DFT results

Cu2InAlSe2S2 (space group C2, No. 5), (10-1) slab; r2SCAN; surface formation energy: 0.78 J m⁻²
pirquitasite (Ag2ZnSnS4) (space group I-4, No. 82); r2SCAN; largest principal value of the r2SCAN BTE lattice thermal conductivity tensor at 300 K: 0.89 W m-1 K-1
CaBe2As2 (space group P-3m1); r2SCAN; elastic shear modulus: 55 GPa; Young's modulus: 132 GPa
Al2Te2Se (space group Imm2); r2SCAN+rVV10; K0: 30 GPa
Zr2ZnIn3 (space group I-4m2, No. 119); r2SCAN+rVV10; density: 7.96 g cm⁻³; E_compound − E_competing phases: 11 meV atom⁻¹; E_coh: 4.00 eV per atom; electronic DOS g(EF): 0.33 per eV per atom
Sc4GeS2 (space group Cmcm, No. 63), (131) slab; r2SCAN; surface formation energy: 1.07 J m⁻²
Y3NiZn3Ge2 (space group P-62m, No. 189), temperature: 300; PET-OMAD, anharmonic (SCPH), on a structure that the potential relaxed and DFT didn't; lowest static mode wavenumber in the superlattice at 300 K from SCPH using a machine-learned force field: 65 cm^-1; static frequency of the softest cell-doubling mode at 300 K (SCPH, machine-learned potential): 68 cm^-1; σ^A (300 K, SCPH, MLIP, incl. zero-point motion): 0.19; vibrational free energy at 300 K from SCPH with a machine-learned potential: -27.6 meV atom⁻¹; temperature above which the structure is dynamically stable by SCPH with a machine-learning interatomic potential: 0.0 K; MLIP-based SCPH anharmonicity σ at T = 300 K excluding zero-point fluctuations: 0.19
cubic Laves phase GdAl2, (100) slab; r2SCAN; work function Φ: 3.24 eV
Y3Sb2Te (space group I4/mmm, No. 139), (001) slab; r2SCAN; surface formation energy: 0.55 J m⁻²
Hf2Mn3Ir (space group R-3m, No. 166); r2SCAN; density: 12.40 g cm⁻³; E_compound − E_competing phases: -43 meV atom⁻¹; E_coh: 5.41 eV per atom; electronic DOS g(EF): 0.72 per eV per atom
GdCdSn (space group P63/mmc), (11-28) surface; r2SCAN; surface formation energy: 0.96 J m⁻²
ScIn(BO3)2 (space group R-3, No. 148); G0W0 with spin-orbit coupling; calculated electronic band gap: 6.82 eV
LaRu2Si2 (space group I4/mmm, No. 139); PBEsol; elastic shear modulus: 78 GPa; Young's modulus: 197 GPa
Mg2Ge3O8 (space group P4_332, No. 212); r2SCAN; r2SCAN electronic dielectric constant: 3.23
Sc6N5 (space group C2/m, No. 12); r2SCAN; r2SCAN-calculated λ × mean-squared phonon energy: 467 meV²; Allen-Dynes logarithmic average frequency ωln calculated with the r2SCAN functional: 45.8 meV; thermodynamic critical magnetic field at 0 K: 0 mT
cubic Pb2MgWO6; r2SCAN; K0: 147 GPa
Li2Ta4O11 (space group R-3c, No. 167); r2SCANh; mean atomic volume: 11.9 Å3/atom
Zn3Al2Te6 (space group C2); r2SCAN+rVV10; density: 5.19 g cm⁻³; E_compound − E_competing phases: 10 meV atom⁻¹; E_coh: 3.04 eV per atom
Sr3SnN3 (space group R-3, No. 148); Boltzmann equation in r2SCAN; relative coherence contribution to the lattice thermal conductivity at 300 K (BTE, r2SCAN): 7.64 %; ratio of maximum to minimum directional lattice thermal conductivity at 300 K from the Boltzmann transport equation with the r2SCAN functional: 1.16; minimum principal component of κph(300 K) from the BTE at the r²SCAN level: 3.14 W m-1 K-1; average frequency-normalised phonon linewidth at 300 K (Boltzmann transport, r2SCAN): 2.52 %; κl,avg at T = 300 K (r²SCAN): 3.48 W m-1 K-1
calcium ferrite-type SrIn2O4; r2SCAN+rVV10; mean atomic volume: 13.2 Å3/atom; vs measured: volume = 13.10 Å³/atom (diffraction)
Y3As2Te (space group I4/mmm, No. 139); r2SCAN; magnetic moment per atom: 0.00 μB per atom
TiGeSb (space group P4/nmm, No. 129); r2SCAN; mean atomic volume: 18.8 Å3/atom; vs measured: volume = 18.76 Å³/atom (295 K, diffraction)
Ca5Pd6Ge6 (space group Im-3m, No. 229), (100) slab; r2SCAN; surface formation energy: 1.16 J m⁻²
SrSn3O4 (space group P-62c); HSE06; calculated electronic band gap: 2.39 eV